Simulation summary

compound; symmetry; case; lab value; method; remark; result
BiAl(BO3)2; C2; Si incorporated on the B sublattice (SiB); -; the study of a defect in HSE06 (with r²SCAN+rVV10's lattice and size correction); -; "HSE06 defect acceptor level above the VBM 4.26 eV; ionisation energy of the defect's deepest level with respect to the nearer band edge (HSE06) 1.38 eV; HSE06 silicon donor ionization energy 1.38 eV"
Ba2ScMoO6; I4/mmm; -; -; r²SCAN+U; -; "modulus of rigidity 89 GPa; tensile modulus 226 GPa"
Ba4Bi4Se11; Pnnm; -; -; HSE06; -; "theoretical min. direct gap 1.44 eV; theoretical fundamental gap including spin–orbit effects 1.14 eV"
CsSmZnTe3; Cmcm; (011) surface; -; r²SCAN+rVV10; -; γ_surf 0.4 J/m²
ZnNiP2O7; P21/c; -; -; r²SCAN+U; -; theoretical min. direct gap 4.32 eV
barium cuprate; Cmcm; -; -; r2SCAN; -; "crystal density 5.97 g/cm3; ΔE vs. competing phases 21 meV/atom; cohesion energy 4.75 eV per atom"
ZnSiAsP; I2_12_12_1; -; -; G₀W₀@r²SCAN (with r²SCAN's spin-orbit coupling added); -; "theoretical E_g^dir (G0W0+SOC) 1.98 eV; smallest vertical gap minus band gap by single-shot GW including spin-orbit effects 0.06 eV"
SrMo2O5(SeO3)2; P-1; -; volume 14.75 Å³/atom (200 K, diffraction); r²SCAN+rVV10; -; mean atomic volume 14 Å³/atom
LiNiCu2; Cmmm; (0 2 1) face, slab: large; -; the study of adsorption in HSE06 (starting from r²SCAN's structures); -; "HSE06 adsorption energy of COOH -1.99 eV; HSE06 adsorption energy of HCOO -2.29 eV; HSE06 adsorption energy difference (COOH minus HCOO) 0.297 eV"
NiAs-type PtSb; P6_3/mmc; (10-10) face; -; r2SCAN; on (10−10), O next to Sb, H to Pt; "ΔE‡_diss(H2O*, r²SCAN) 1.12 eV; r2SCAN activation energy for H2O dissociation from the gas phase 0.92 eV; adsorption energy ΔE_ads of H2O dissociated into neighboring fragments, calculated with r2SCAN 0.27 eV; DFT-r2SCAN transition-state energy for bond cleavage in H2O 0.924 eV"
α-PbO2-type magnesium fluoride; -; (1 1 0) face; -; r2SCAN; -; γ_surf 0.8 J/m²
MgHg3Te4; P-43m; (1 0 0) face; -; HSE06, as a correction to r²SCAN+rVV10; -; "ionization potential from the HSE06 hybrid functional 5.40 eV; depth of the HSE06 conduction band edge below the vacuum level at the most stable surface 4.64 eV"
silicon monotelluride; C2/m; -; -; r²SCAN+rVV10; -; "crystal density 4.16 g/cm3; ΔE vs. competing phases 118 meV/atom; cohesion energy 3.62 eV per atom; Fermi-level density of states 0.11 per eV per atom"
VWO4; Pbcn; -; -; HSE06; -; theoretical bandgap energy 0.0 eV
CdI2-type hafnium ditelluride; -; -; -; r²SCAN+rVV10; -; "surface energy γ of the lowest-energy face in its most stable termination 0.17 J/m²; work function ϕ of the energetically favoured termination of the easiest-to-form crystal face 4.89 eV"
sodium alanate; I4_1/a; -; -; r²SCAN+rVV10; -; "modulus of rigidity 16 GPa; tensile modulus 39 GPa"
BaSr2Au8Sn3; C2/m; -; -; r2SCAN; -; mean atomic volume 24 Å³/atom
Bi3AuSe2; P-3m1; -; -; r²SCAN+rVV10; -; mean atomic volume 28 Å³/atom
K4CdAs2; R-3m; -; volume 38.42 Å³/atom (diffraction); r2SCAN; -; mean atomic volume 38 Å³/atom
silver molybdate; Fd-3m; -; volume 14.45 Å³/atom (298 K, diffraction); r²SCAN+rVV10; -; mean atomic volume 14 Å³/atom
SrNiSn3; I4mm; (1 0 0) face; -; RPBE; -; RPBE E_ad(CO) -1.28 eV
PrNiSb; P6_3/mmc; -; -; r2SCAN; -; mean atomic volume 23 Å³/atom
Sr15Cu8SnIr8O48; P1; -; -; r²SCAN+U; -; mean atomic volume 12 Å³/atom
TiFe2Al5; I4/mmm; neutral missing Ti atom (VTi), under titanium-rich conditions; -; r2SCAN; -; ΔE_f 2.0 eV